Simulation summary

Task: estimate the RPBE result for the orthorhombic O4 Sn1 W1(1 0 0) surface (No. 65) (3.4 Å film) (remark: doubtful: it includes the strain energy of another functional's geometry).
Answer: surface energy 1.46 J/m2

Q: What does DFT-LDA give for tetragonal Au1 Pd1 (No. 129) (remark: doubtful: it includes the strain energy of another functional's geometry)?
A: The formation energy is 0.01 eV/atom.

Q: What does GGA-PBEsol give for As(P) (next to 1 Mo, 4 Ta and 1 W) in orthorhombic Mo1 P4 Ta2 W1 (No. 38) (1 in 12)?
A: The substitution energy is 1.03 eV.

Q: What does DFT-LDA give for neutral v(N) in rhombohedral calcium nitride fluoride (No. 166) (28-atom cell, from the pure elements) (remark: doubtful: it includes the strain energy of another functional's geometry)?
A: The formation energy is 3.91 eV.

Q: What does SevenNet-l3i5 (machine-learned potential) give for rhombohedral Al1 In1 O3 (No. 161)?
A: The elastic constant C44 is 83.15 GPa.

Q: What does HSE06@PBE give for the cubic boron nitride(1 1 0) surface (No. 216) (3.8 Å film)?
A: The calculated band gap is 1.95 eV.
Experimentally, bulk BN (zincblende, F-43m) has a band gap of 6.4 eV (300 K, indirect).

Task: estimate the GGA-PBE result for the CsCl-type AuZn(1 1 0) surface (6.7 Å film).
Answer: mean distance to the nearest neighbour 2.754 Å, distance between the film's outermost nuclei 4.674 Å and shortest distance between two atoms 2.747 Å

Task: estimate the HSE06 hybrid DFT result for trigonal ordered MoSe0.5Te1.5 (No. 156).
Answer: calculated widest gap near the Fermi level 1.030 eV and calculated gap between filled and empty levels 1.030 eV

Task: estimate the HSE06@PBE result for the wurtzite aluminum nitride(10-10) surface (10.8 Å film).
Answer: ionization potential 6.58 eV
As measured, AlN (P63mc) has an ionisation energy of 9.5 eV (air-exposed epitaxial film, unchanged after sputter and anneal, synchrotron ARUPS).

Q: What does rev-vdW-DF2 give for a 2D form of monoclinic Cr1 Pt3 Se8 (No. 10) (2 layers)?
A: The density of states within about 0.2 eV of the Fermi level is 0.291 states/eV per atom, the spin polarisation near the Fermi level is 40.90 % and the largest spin moment on one atom is 2.729 μB.

Q: What does MACE-MPA-0 (machine-learned potential) give for neutral N(In) in tetragonal ordered Sc0.5In0.5N (No. 123) (32-atom cell, from the pure elements)?
A: The formation energy is 4.30 eV.

Task: estimate the GGA-PBEsol result for trirutile-type magnesium tantalate.
Answer: volume 11.4 Å³/atom
As measured, it has a volume of 11.38 Å³/atom (diffraction).

Q: What does optB86b-vdW give for rhombohedral Al4 Pd1 Zn1 (No. 166)?
A: The density of states within about 0.2 eV of the Fermi level is 0.307 states/eV per atom.

Q: What does GGA-PBEsol give for neutral C(i) in tetragonal gold (No. 139) (under +1.6% of biaxial strain in the (001) plane, 27-atom cell, from the pure elements)?
A: The formation energy is 4.43 eV.

Q: What does GGA-PBE give for a slab cut parallel to the (001) plane of molybdenum (about 8 Å thick, with Nb for the outermost Mo)?
A: The work function is 3.86 eV.

Q: What does GGA-PBEsol give for neutral Va(Ti) in cubic Be4 Ti1 V1 (No. 216) (24-atom cell, from the pure elements)?
A: The formation energy is 3.44 eV.

Task: estimate the WC result for the L12 HfRh3(1 1 1) surface (9.1 Å film).
Answer: calculated band gap 0.00 eV
Measurements on bulk HfRh3 (Cu3Au type, Pm-3m) find a band gap of 0 eV (a metal, no gap).

Task: estimate the rigid-ion Morse (force field) result for monoclinic Ge1 O6 Si2 (No. 5).
Answer: volume 13.7 Å³/atom

Q: What does GGA-PBEsol give for a (010) film of CdHg2Te3 (about 14 Å thick ({110} on the underlying cubic axes), with S for the outermost Te)?
A: The ionization potential is 5.28 eV.

Q: What does PW91 give for rhombohedral Ge1 N4 Sn2 (No. 160)?
A: The calculated band gap is 0.00 eV.

Task: estimate the SevenNet-0 (machine-learned potential) result for Ta(Sc) in cubic Laves phase ScNi2 (1 in 8).
Answer: substitution energy 0.88 eV

Q: What does RPBE give for the (010) surface of PtCuAl (Ima2) (6.5 Å film)?
A: The work function is 4.37 eV.

Q: What does GGA-PBEsol give for O(As) in wurtzite aluminum arsenide (No. 186) (1 in 24)?
A: The lattice constant a is 3.969 Å, the lattice constant c is 6.521 Å, the mean distance from the doped site to its 4 nearest neighbours is 2.074 Å and the change in volume per atom is -2.589 %.

Q: What does GGA-PBE give for trigonal S1 Se5 Te2 Ti3 W1 (No. 156)?
A: The calculated band gap is 0.00 eV.